trigonal Mg3Y3PdAuCu (space group P3, No. 143); DFT-r2SCAN; DOS near E_F (about ±0.4 eV): 0.728 states/eV per atom
rhombohedral H6SeSBr2 (space group R3m, No. 160); PBEsol+D3 (remark: doubtful: it relaxed to a cell whose proportions differ from the given one's by over 8%); bulk modulus B: 25 GPa
PdNi3GeSi (space group P3m1), (11-20) surface, 7.9 Å film; DFT-PBEsol; surface energy: 1.6 J/m2
(010) monoclinic BeHg5Te6 surface (space group Cm, No. 8), 20.2 Å film; DFT-r2SCAN; average nearest-neighbor distance ⟨d_NN⟩: 2.669 angstrom; vertical distance between the film's topmost and bottommost nuclei: 19.00 angstrom; separation of the closest pair of atoms: 2.433 angstrom
InCrO2 (space group R-3m), Mg substituting for Cr, 1 in 7; DFT-PBEsol (remark: doubtful: the moment doesn't fit the electron count, so bands are partly filled on this k-mesh); DOS near E_F (about ±0.4 eV): 0.365 states/eV per atom; spin polarization near the Fermi level: 80.29 %; M_tot per cell: 16.87 Bohr magnetons; largest single-site spin moment (m_max): 2.379 Bohr magnetons
trigonal InGa3Al2N6 (space group P31m, No. 157), neutral indium on the gallium site, 36-atom cell; DD-r²SCANH; theoretical max. energy gap near E_F: 3.862 eV; theoretical E_LUMO − E_HOMO: 3.862 eV
cubic Laves phase TiCr2, yttrium dopant on a titanium site, 1 in 8; DFT (LDA); DOS near E_F (about ±0.4 eV): 0.838 states/eV per atom
tetragonal CdZn4S4Se (space group I-4m2, No. 119), phosphorus dopant on a selenium site, 1 in 5; PET-MAD-S 1.6 (machine-learned potential); substitution energy E_sub: 1.7 eV
Ga3Al3N5As (space group P3m1), neutral Al vacancy (site 3 of 3), 48-atom cell, from the pure elements; r²SCAN+SOC (remark: doubtful); energy of formation: -1.4 eV
(100) orthorhombic ScGe2 surface (space group Cmcm, No. 63), 7.7 Å film; HISS; theoretical energy band gap: 0.0 eV [experiment: bulk ScGe2 (Cmcm): band gap 0 eV (a metal, no gap)]
(11-20) trigonal CaScCu2Ge2 surface (space group P-3m1, No. 164), 4.2 Å film; DFT-HSE06; vacuum work function: 3.7 eV
(100) orthorhombic K2TiF5 surface (space group Immm, No. 71), 9.9 Å film; DFT-r2SCAN; ionisation energy: 1.9 eV